* Co2Al3 (I4/mmm): DFT-r2SCAN (remark: the magnetic order is undecided) largest atomic magnetic moment 0.85 Bohr magnetons, magnetization 0.00 T, Fermi-level spin polarization magnitude 0.00 %, energy of the lowest non-ferromagnetic order relative to the ferromagnetic state 0.0 meV per magnetic atom
* wurtzite-derived Mg₂PN₃: r²SCANh theoretical bandgap 5.1 eV [experimental value: optical gap = 5.0 eV (at an unstated temperature, by diffuse reflectance spectroscopy)]
* Ti₂SnO₆ (P4₂/mnm): DFT-r2SCAN calculated density 5.22 g cm⁻³, E_hull (compound itself excluded from the hull) 39 meV per atom, cohesive energy (E_coh) 6.10 eV/atom
* BaTe₃ (P4̄2₁m): DFT-HSE06 theoretical bandgap 1.5 eV
* Sc₄Fe₄Ge₇ (I4/mmm): DFT-r2SCAN zone-center phonon frequency shift due to spin-phonon coupling 65 1/cm, lowest zone-center optical mode frequency found in either magnetic configuration 35 1/cm
* YCoNi (Imma): DFT-r2SCAN calculated density 7.46 g cm⁻³, E_hull (compound itself excluded from the hull) 60 meV per atom, cohesive energy (E_coh) 4.71 eV/atom, N(E_F) 0.71 per eV per atom
* cubic VFeSb, (331) face: DFT-r2SCAN surface energy per unit area 1.6 J/m²
* Mn2FeGa (Imm2): DFT-r2SCAN cell volume per atom 13 Å³/atom
* orthorhombic LaFeO₃ (Pnma): the RPA on the spins' coupling (on r²SCAN+U's orbitals) RPA energy gain of ferromagnetic over antiparallel alignment -210 meV per magnetic atom, superexchange interaction via one bridging anion in the random-phase approximation -35.0 meV
* Sr₂CdAs₂ (Cmc2₁): DFT-HSE06 theoretical smallest valence-to-conduction band separation at the same k-point 1.25 eV, theoretical SOC-corrected band gap 1.19 eV
* CsCl-type CaHg: derived from VASP (r²SCAN) and from the RPA on formation and cohesion (on r²SCAN's orbitals) unsigned error in the DFT E_form relative to RPA 0.069 eV/atom
* BaMg2O3 (Cmc21): DFT-r2SCAN calculated density 4.29 g cm⁻³, E_hull (compound itself excluded from the hull) 90 meV per atom, cohesive energy (E_coh) 5.14 eV/atom